Computed values

Mg1 Nd2 O6 Sn1 (#14) by r2SCAN => mean electron mass 0.51 electron masses
Ba1 O3 Pt1 (#12) by r2SCAN => mean Bader basin volume (Ba) 23.8 Å³, mean Bader basin volume (Pt) 13.0 Å³, mean Bader basin volume (O) 13.4 Å³
Pt7 Si2 Y1 (#139) by r2SCAN => unscreened plasma energy of free electrons 4.41 eV, least unscreened plasma energy over polarisations 3.86 eV, lowest plasmon 16.94 eV, sunlight absorbed by an opaque piece 43 %, daylight through a 10 nm film 20 %, width of hyperbolic range 0.00 eV
K2UTiN4 (P2/m) by r2SCAN + spin-orbit coupling => r2SCAN gap with the coupling 0.58 eV
In4 Ir1 S2 (#12), 193Ir Mössbauer spectroscopy by r2SCAN+rVV10 => isomer shift against Ir metal (Ir) -0.26 mm/s
CuAuGa (Ama2) by r2SCAN => interband ε2 (3 eV) 13, interband ε2 (5 eV) 5.5
Ba4 In1 Te5 (#79) by r2SCAN+rVV10 => volume 41.3 Å³ per atom
C13H13ClO5 (C2) by r2SCAN+rVV10 shifted to the HSE06 gap => onset of direct absorption at 1 per μm 3.99 eV, computed onset above band gap 0.00 eV, onset of direct absorption at 10 per μm 3.99 eV, direct absorption at 589 nm 0.00 per μm, efficiency of an ideal solar cell 0.5 μm thick by direct absorption 0.0 %
LiAuCm₄O₈ (#65) by r2SCAN => computed band gap with spin-orbit coupling 0.98 eV
Cu2 Te4 Ti1 Tl2 (#21) by r2SCAN+rVV10 => distance to the next valence band 0.46 eV
Al1 Ba1 O5 Ta1 (#15) by r2SCAN => energy of formation -3.27 eV per atom
Au1 Lu1 Pb1 S3 (#63) by r2SCAN => electron density of states mass 1.5 m_e, effective density of conduction states at 300 K 4.6e+19 per cm³, distance to the next conduction band 0.00 eV, hole mass 0.52 m_e, hole density of states mass 0.68 m_e, effective density of valence states at 300 K 1.4e+19 per cm³
P5 Y6 (#12) by r2SCAN => bulk modulus 78 GPa
Cu2HgSnS4 (I-42m) by r2SCAN => reflectance (450 nm) 24 %, reflectance (550 nm) 25 %, reflectance (633 nm) 27 %, reflectance (650 nm) 28 %
Cd1 O6 Rb2 Se2 (#166) by GW (G0W0 from r2SCAN) => computed least direct gap 6.75 eV, quasiparticle weight at valence top 0.79, quasiparticle weight at conduction bottom 0.85, computed band gap with spin-orbit coupling 6.50 eV, computed least direct gap with spin-orbit coupling 6.75 eV [experimental value: band gap 4.75 eV (powder, UV-vis diffuse reflectance)]
Li3IrF7 (Cm) by r2SCAN => mean electron mass 43.00 electron masses
Co1 Sn2 (#12) by r2SCAN => unscreened plasma energy of free electrons 3.83 eV, least unscreened plasma energy over polarisations 2.93 eV, lowest plasmon 14.58 eV, sunlight absorbed by an opaque piece 43 %, daylight through a 10 nm film 22 %, width of hyperbolic range 0.00 eV
Be1 Cd1 Se2 (#33) by r2SCAN => bulk over shear modulus 2.19, longitudinal sound speed 4.43 km/s, transverse sound speed 2.36 km/s, mean sound speed 2.64 km/s, Debye temperature 279 K, minimum lattice thermal conductivity 0.64 W/(m K)
In1 La1 Ni1 Rh1 (#51) by r2SCAN => electrons per atom (filled shells, Rh 4d) 8.4, band centre from the Fermi level (filled shells, Rh 4d) -2.36 eV, electrons per atom (filled shells, In 5s) 1.2, band centre from the Fermi level (filled shells, In 5s) -5.84 eV, electrons per atom (filled shells, In 5p) 2.1, band centre from the Fermi level (filled shells, In 5p) -2.36 eV
B4 Ca1 Ru1 (#55) by r2SCAN => mean interband ε2 from 800 to 2500 nm 16
Bi1 K2 Pu1 S4 (#10) by r2SCAN+rVV10 => electrons per atom (filled shells, Pu 5f) 5.3, band centre from the valence band top (filled shells, Pu 5f) -0.51 eV, electrons per atom (filled shells, S 3p) 4.8, band centre from the valence band top (filled shells, S 3p) -2.70 eV
Al5 Ba1 Cu1 Pd1 (#44) by r2SCAN => permittivity at 633 nm (ε1) 0.92, permittivity at 633 nm (ε2) 26
Bi3CrSe6 (P21/m) by r2SCAN+rVV10 => field gradient Vzz (Cr) -1.72 ×10²¹ V/m², field gradient's asymmetry (Cr) 0.39, quadrupole coupling size (Cr) 6.25 MHz, highest NQR line (Cr) 3.20 MHz
Mg1 Ta1 Ti1 (#129) by r2SCAN => computed band gap 0.00 eV